Simulation summary

Task: estimate the PBEsol result for CoAg (No. 187) (AFM, alternating (10-11) planes).
Answer: volume per atom 14 Å3/atom

Task: estimate the PET-OMat-S (machine-learned potential) result for CoNiCu (No. 107) (under uniaxial strain of -0.5% in the [110] direction).
Answer: volume per atom 11 Å3/atom

Task: estimate the MACE-MPA-0 (machine-learned potential) result for In2AlAs2Sb (No. 156) ((0001)-plane biaxial strain: -2.4%).
Answer: volume per atom 28 Å3/atom

Task: estimate the PBEsol result for Li4SnSiP4 (No. 38) (at a pressure of 6 GPa).
Answer: near-Fermi-level density of states (DOS, window half-width ≈ 0.2 eV) 0.186 states/eV per atom

Experimentally, Nb (Im-3m) has a volume of 18.07 Å³/atom (diffraction).
Q: What does GFN1-xTB (tight binding) give for Nb (Im-3m)?
A: The volume per atom is 19 Å3/atom.

Task: estimate the GFN1-xTB (tight binding) result for HfTi3O8 (C2/m) (-3% uniaxial strain along [010]).
Answer: volume per atom 10 Å3/atom

Q: What does PBE+D3(BJ) give for ordered In0.5Ga0.5Se (No. 160)?
A: The lowest optical-branch frequency at the BZ center (negative for an imaginary mode) is 44.24 cm-1.

Measurements on GaAs (F-43m) find a band gap of 1.43 eV (zincblende).
Q: What does WC give for GaAs?
A: The calculated smallest valence-to-conduction band gap at the same k-point is 0.358 eV.

Q: What does MACE-MPA-0 (machine-learned potential) give for ScZnAlO4 (R3m) (-3% biaxial strain in the (0001) plane)?
A: The energy relative to the unstrained structure is 19.97 meV/atom and the mean biaxial stress (tension positive) is -10.01 GPa.

Q: What does r²SCAN give for NbGa2 (No. 180)?
A: The volume per atom is 17 Å3/atom.

Task: estimate the HSE06 result for MgS2 (No. 194).
Answer: calculated VBM–CBM gap 2.1 eV

Q: What does LDA give for SnCuO2 (No. 99)?
A: The ΔEf is -0.9 eV atom⁻¹.

Q: What does r²SCAN give for InSb (No. 59)?
A: The near-Fermi-level density of states (DOS, window half-width ≈ 0.4 eV) is 0.396 states/eV per atom.

Q: What does LDA give for NbCu (No. 187)?
A: The ΔEf is 0.3 eV atom⁻¹.

Q: What does vdW-DF give for Ti3ReTe8 (No. 187) (at a pressure of 0.5 GPa)?
A: The volume per atom is 30 Å3/atom.

Q: What does r²SCAN give for ordered Mg0.5Zn0.5Se (No. 26)?
A: The hole eff. mass (directional harmonic avg.) is 0.456 mₑ.

Q: What does SevenNet-l3i5 (machine-learned potential) give for HfZr2TaMo2 (No. 44)?
A: The volume per atom is 20 Å3/atom.

Task: estimate the r²SCAN result for TaNbP2 (Imm2) (+0.5% uniaxial strain along [100]).
Answer: volume per atom 16 Å3/atom

Task: estimate the LDA result for TiMo (No. 65) (at a pressure of 4 GPa).
Answer: N(EF) 1.020 states/eV per atom and average vF 5.076 10⁵ m/s

Q: What does PBEsol give for SrSn3 (Pm-3m) (remark: without LO-TO splitting)?
A: The top zone-centre optical mode is 152 cm-1.

Task: estimate the PBEsol result for YNbSe4 (No. 115).
Answer: a-axis length 4.563 angstrom, lattice constant c 6.804 angstrom, calculated density 5.833 g/cm³ and average nearest-neighbour interatomic distance 2.684 angstrom

Task: estimate the r²SCAN+rVV10 result for AlB2N3 (No. 8) (at a pressure of 6 GPa).
Answer: calculated VBM–CBM gap 3.6 eV

Q: What does HSE06@PBE give for Cs2AgSbCl6 double perovskite?
A: The calculated smallest valence-to-conduction band gap at the same k-point is 3.325 eV.

Q: What does PBEsol give for ordered Sn0.5Ge0.5Te (No. 166) ((11-20)-plane biaxial strain: -2%)?
A: The calculated VBM–CBM gap is 0.0 eV.